- ordered W0.5Mo0.5Si2 (No. 3), (001) plane strained biaxially by -3%: DFT-LDA (remark: doubtful: the gap is so narrow that the bands may be crossed or inverted) computed Eg^dir 0.572 eV
- ScInN2 (P3m1): DFT (PBE) atomic volume 12.2 Å³ per atom
- AgCuAl (Imm2), +1% uniaxial strain along [001]: DFT (PBE) atomic volume 14.8 Å³ per atom
- sodium vanadium oxide NaVO2 (No. 166), using the NaCrO2 cell parameters: rSCAN N(E) within ~0.2 eV of EF 0.213 states/eV per atom, Fermi-surface average of vF 0.996 10⁵ m/s, spin polarisation near the Fermi level 100 %, maximum site-projected spin moment 1.848 Bohr magnetons [measured: unstrained NaVO2 (C2/m): ordered moment 0.98 μB (powder, for V)]
- alpha-LiAlO2 (R-3m): DFT (PBEsol) atomic volume 8.0 Å³ per atom [measured: LiAlO2 (P41212): volume 10.43 Å³/atom (345 K, diffraction)]
- cadmium zinc sulfide CdZn5S6 (No. 156), (0001) plane strained biaxially by +3%: DFT (PBE) strain perpendicular to the (0001) plane -1.772 %
- Li3Cd (Fm-3m), -0.75% uniaxial strain along [111]: DFT-LDA (remark: doubtful: the k-mesh, or the interpolation on it, may be too coarse) N(E) within ~0.2 eV of EF 0.445 states/eV per atom, Fermi-surface average of vF 7.756 10⁵ m/s
- indium gallium aluminum arsenide In2GaAlAs4 (No. 6), (100) plane strained biaxially by +1.5%: SevenNet-l3i5 (machine-learned potential) strain-induced change in total energy 3.640 meV per atom, half-trace of the in-plane stress tensor (compression negative) 1.427 GPa
- MgZnO2 (R3m), -0.8% biaxial strain in the (0001) plane: DFT (PBE) computed Eg^dir 1.637 eV [measured: MgZnO2 (alloy, P63mc): band gap 4.5 eV (film)]
- SiO2 (No. 15), -2.25% (001) biaxial strain, out-of-plane dimension fixed: PBE+D3 strain-induced change in total energy 5.134 meV per atom, half-trace of the in-plane stress tensor (compression negative) -2.251 GPa
- indium gallium germanide InGaGe (No. 194): PET-OMat-S (machine-learned potential) (remark: doubtful: it relaxed to a cell whose proportions differ from the given one's by over 8%) atomic volume 24.9 Å³ per atom
- BaBe3O4 (P-62c): DFT (PBE) Hill-averaged shear modulus GH 76.01 GPa, Young's modulus E in the Hill approximation 191.4 GPa, C11 264.0 GPa, C12 90.46 GPa, C13 56.30 GPa
- magnesium titanium oxide MgTiO3 (No. 140), at 6 gigapascals: rigid-ion Morse (force field) atomic volume 10.3 Å³ per atom [measured: MgTiO3 (R-3) at ambient pressure: volume 10.25 Å³/atom (diffraction)]
- RhCuAl4 (I422), +1.2% uniaxial strain along [001]: DFT (PBEsol) atomic volume 15.0 Å³ per atom
- W2Sn2SeTe7 (No. 6): DFT-LDA N(E) within ~0.4 eV of EF 0.543 states/eV per atom
- Ga3As2Sb (No. 8): WC computed band gap Eg 0.00 eV
- indium aluminum arsenide In5AlAs6 (No. 71): DFT (PBEsol) N(E) within ~0.4 eV of EF 0.421 states/eV per atom
- lead bromide PbBr2, two-dimensional crystal: HSE06@PBE computed Eg^dir 4.021 eV
- Ge2SbGaTe5 (No. 156), (0001) plane strained biaxially by -0.8%: rev-vdW-DF2 (remark: doubtful) N(E) within ~0.2 eV of EF 0.319 states/eV per atom, strain-induced change in total energy 0.857 meV per atom
- Na2NiTiO4 (P2/m), +1.5% biaxial strain in the (100) plane: PBEsol+U maximum site-projected spin moment 1.743 Bohr magnetons
- Sc2Ge2S5, sheet: DFT (PBEsol) valence band maximum below the vacuum level 5.94 eV
- gallium aluminum nitride Ga2AlN3 (No. 156): DFT-LDA directional harmonic mean hole mass ⟨1/mh*⟩⁻¹ 0.636 m_0
- rock-salt LuS (Fm-3m): PBE+D3(BJ) atomic volume 18.7 Å³ per atom [measured: volume 18.85 Å³/atom (diffraction)]
- antiperovskite Fe3RhN: DFT (PBE) magnetic moment 1.75 μB/atom [measured: net moment 1.66 μB/atom (from the saturation magnetisation)]